[DFT-PBEsol] trigonal Ga2AlSb3 (space group P3m1), Va_Ga^{0} (site 2 of 2), simulation box of 24 atoms: average outward movement of the atoms coordinating the defect site = -0.332 Å, maximum change in position of a host atom = 0.443 Å
[DFT-PBEsol] monoclinic HfTi3O8 (space group P2), Va_Ti^{0} (site 3 of 3), 24 atoms per supercell, pure elements as reference: defect formation energy = 16.2 eV
[DFT-PBEsol] hexagonal Ti7Nb3Si6 (space group P-62m): density of electronic states g(E) within roughly 0.4 eV on either side of the Fermi level = 0.846 states/eV per atom
[DFT-r2SCAN] rhombohedral Si4CGe3 (space group R3m), Ge_Si^{0} (site 3 of 4), simulation box of 32 atoms: average outward movement of the atoms coordinating the defect site = 0.051 Å, maximum change in position of a host atom = 0.054 Å
[PET-MAD-S 1.6 (machine-learned potential)] orthorhombic TaNb2C3 (space group Immm), (001) surface, film 9.5 angstroms in thickness: surface energy γ = 3.3 J m-2
[DFT-PBE] monoclinic W3Mo5 (space group C2/m), Va_W^{0} (next to 5 Mo and 3 W), 32-atom supercell, Mo-rich conditions (remark: doubtful: it includes the strain energy of another functional's geometry): defect formation energy = 2.9 eV
[rVV10] AlB5N6 (space group Cm), neutral O interstitial, 36-atom cell: maximum change in position of a host atom = 0.842 Å
[revPBE+D3(BJ)] In2PSb (space group R3m), (11-20) surface, 8.9 Å film (remark: doubtful: it includes the strain energy of another functional's geometry): surface energy γ = 0.6 J m-2
[DFT-PBE] trigonal PtSTe (space group P3m1): average volume per atom = 22 Å^3/atom
[DFT-PBEsol] rhombohedral HfZrC2 (space group R-3m): lattice constant a = 3.280 Å, c = 32.14 Å
[MS2] tetragonal WSi2 (space group I4/mmm), V substituting for W, 20% V: density of electronic states g(E) within roughly 0.4 eV on either side of the Fermi level = 0.223 states/eV per atom
[DFT-PBEsol] Ni3S2 (space group R32): average volume per atom = 13 Å^3/atom [measured: volume 13.60 Å³/atom (diffraction)]
[r2SCAN+rVV10] monoclinic InAl3AsBi3 (space group Cm), (010) surface, film 6.6 angstroms in thickness (remark: doubtful: it includes the strain energy of another functional's geometry): surface energy γ = 0.6 J m-2
[DFT-PBEsol] orthorhombic Sn2S3Se (space group Ima2), P_Se, 1 out of 4 (remark: doubtful): substitution energy E_sub = 1.9 eV
[DFT-r2SCAN] cubic Cs2SiF6 (caesium hexafluorosilicate) (space group Fm-3m), (110) surface, film 12.5 angstroms in thickness: valence band maximum below the vacuum level = 8.2 eV
[vdW-DF-cx] orthorhombic TiOBr (titanium(III) oxybromide) (space group Pmmn), ultrathin sheet, 1 monolayer: density of electronic states g(E) within roughly 0.2 eV on either side of the Fermi level = 0.509 states/eV per atom